First-principles data

r2SCAN+rVV10 predicts that a neutral S vacancy in O7 S1 Te2 (space group No. 31) (S-rich) has a unrelaxed formation energy of 14.63 eV and a change of net moment of 2 μB.
r2SCAN with HSE06 band edges gives a Cl dopant on a S site in Ag3 Cu3 P2 S8 (space group No. 1) (site 1a at 0.4 0.5 0.78) an emission width at 300 K (hole capture at charge -1) of 0.30 eV.
r2SCAN+U predicts that Mo4 O11 (space group No. 7) (remark: One structure of this formula that might lie lower, Mo4O11 (from the Materials Project, space group P2_1/c, with 60 atoms in its primitive cell), went uncalculated, so the energy above the hull may be too low) has an energy above hull of 6 meV/atom.
RPA+ on HSE06's orbitals gives Be_i diffusion in ordered zincblende In0.5Ga0.5As (q = +2) (remark: The program warned of gap_may_close) a migration barrier (within the (0 0 1) plane) of 0.96 eV.
r2SCAN with HSE06 band edges gives an Al vacancy in ordered In0.25Al0.75P (space group No. 215) (in the growth that favours it most) a formation energy with Fermi level in mid gap of 3.48 eV.
r2SCAN+rVV10 gives the (130) surface of Hg3 Se1 Te2 (space group No. 44) (outermost layer half a plane of Hg, subsurface Te2Se) a tensile surface stress averaged over directions of 0.4 N/m.
r2SCAN+rVV10 gives the (11-20) surface of Se1 Te2 (space group No. 160) (outermost layer half a plane of Se1 Te2, subsurface Se1 Te2) an outer atoms move out from slab middle (Se) of -0.13 Å.
r2SCAN with HSE06 band edges gives a native O interstitial in As2 Ba3 O16 P4 (space group No. 15) (in the growth that favours it most) (remark: further charges may be stable) a formation energy with Fermi level at valence band top (charge 0) of 1.34 eV and a formation energy with Fermi level at valence band top (charge -2) of 7.16 eV.
r2SCAN+U gives the (01-11) surface of Ba1 Co1 O2 (space group No. 152) (outermost layer half a plane of Co, subsurface O, from the bulk band edges) an ionization potential of 3.84 eV.
r2SCAN with HSE06 band edges predicts that a F dopant on a S site in Ag1 Bi2 In1 S5 (space group No. 36) (site 4a at 0 0.43 0.93) has an emission width at 300 K (hole capture at charge 0) of 0.44 eV.
HSE06 on a learned potential's paths gives Mg_i diffusion in ordered Mg0.25Cd0.75Te (space group No. 215) (ion charge: 2, path: the easiest) a migration barrier of 0.67 eV.
r2SCAN predicts that a dilute Rh impurity in Ge1 Mn2 (space group No. 194) (remark: it replaces Mn; with a chemical potential of -0.09 eV for the replaced atom) has a heat of solution from its element of -0.93 eV.
r2SCAN gives the (110) surface of Ba1 In2 (space group No. 74) (outermost layer In, subsurface Ba) a tensile surface stress averaged over directions of 0.3 N/m.
RPA+ on r2SCAN's orbitals gives Pt_i diffusion in InP (indium monophosphide) (q = 0) a migration barrier (in all three dimensions) of 0.85 eV.
r2SCAN gives a neutral Ba vacancy in double perovskite Ba2MgUO6 (Ba-rich) a defect formation energy of 9.29 eV.
r2SCAN gives cupric molybdate-III a calculated least direct gap of 1.32 eV.
HSE06 predicts that Al vacancy in Ba3Al3As5 (space group R-3c) (site 18e at 0.27 0 0.25) has a transition level above valence band (-1/-3) of 1.23 eV and a transition level below conduction band (-1/-3) of 0.72 eV.
r2SCAN predicts that a dilute As impurity in Ni3 Pd1 Si4 (space group No. 11) (remark: it replaces Si) has a heat of solution at saturation of 0.70 eV and a change of volume of 3.8 Å³ per solute atom.
r2SCAN+rVV10 with HSE06 band edges gives the H interstitial in Li3 S4 Ti1 Tl1 (space group No. 215) (in the growth that favours it most) a formation energy with Fermi level in mid gap of 1.51 eV.
r2SCAN with HSE06 band edges gives a Li-on-Te antisite defect in Li1 O5 Te1 V1 (space group No. 19) a transition level above valence band (+1/-1) of 1.66 eV, a transition level below conduction band (+1/-1) of 2.36 eV, a transition level above valence band (-1/-3) of 1.88 eV and a transition level below conduction band (-1/-3) of 2.14 eV.
HSE06 gives Hf on Al's site next to interstitial H in wurtzite AlN (space group P63mc) a binding energy (positive if they attract) (Fermi level at the valence band's top) of -0.39 eV, a binding energy (positive if they attract) (Fermi level at mid-gap) of 0.44 eV, a binding energy (positive if they attract) (Fermi level at the conduction band's bottom) of 0.65 eV and a binding energy (positive if they attract) (between neutral defects) of 3.86 eV.
r2SCAN+rVV10 gives the (100) surface of HfTe3 (hafnium tritelluride) (space group No. 11) (outermost layer Te, subsurface Te and Hf) a work function of 4.66 eV.
r2SCAN gives the (001) surface of Mo1 O7 Te1 Zn2 (space group No. 4) (outermost layer Te, subsurface O, from the bulk band edges) an electron affinity of 3.20 eV.
r2SCAN predicts that the (10-10) surface of Co2 Ga2 Sn1 (space group No. 164) (outermost layer half a plane of Sn, subsurface CoGa) has an outer atoms move out from slab middle (Sn) of 0.10 Å.
HSE06 predicts that a Li dopant on a Cd site in Ruddlesden-Popper rubidium tetrachlorocadmate (remark: further charges may be stable) has a transition level above valence band (0/-1) of 0.81 eV and a transition level below conduction band (0/-1) of 3.77 eV.
HSE06 gives CdMn2I6 (space group C2/m) a calculated layer band gap of 3.34 eV.
r2SCAN predicts that a Cl dopant on an O site in monoclinic zirconium(IV) oxide (remark: the host may rearrange around Cl_O(+3)) has a transition level above valence band (+3/+1) of -0.18 eV.
r2SCAN+rVV10 gives the (210) surface of rocksalt calcium monotelluride (outermost layer CaTe, subsurface CaTe, from the bulk band edges) an ionization potential of 4.80 eV.
r2SCAN+rVV10 with HSE06 band edges gives the As interstitial in h-boron nitride a transition level above valence band (+2/+1) of 0.50 eV, a transition level below conduction band (+2/+1) of 5.02 eV, a transition level above valence band (+1/0) of 2.27 eV, a transition level below conduction band (+1/0) of 3.25 eV, a transition level above valence band (0/-1) of 3.21 eV and a transition level below conduction band (0/-1) of 2.31 eV.
r2SCAN with HSE06 band edges gives a Co dopant on a Nd site in Bi2 I1 Nd1 O4 (space group No. 123) (in the growth that favours it most) (remark: further charges may be stable) a formation energy with Fermi level at valence band top (charge +2) of 2.81 eV, a formation energy with Fermi level at valence band top (charge +1) of 2.25 eV, a formation energy with Fermi level at valence band top (charge 0) of 2.77 eV and a formation energy with Fermi level at valence band top (charge -1) of 3.55 eV.
HSE06 predicts that an In dopant on a Cd site in ordered Hg0.75Cd0.25S (space group No. 31) has a transition level above valence band (+1/0) of 0.89 eV and a transition level below conduction band (+1/0) of 0.00 eV.
r2SCAN+rVV10 with HSE06 band edges gives K on Ra's site in Ra2SrSe3 (space group P-3m1) (remark: further charges may be stable) a unpaired electrons (charge 0) of 1 and a unpaired electrons (charge -1) of 0.00.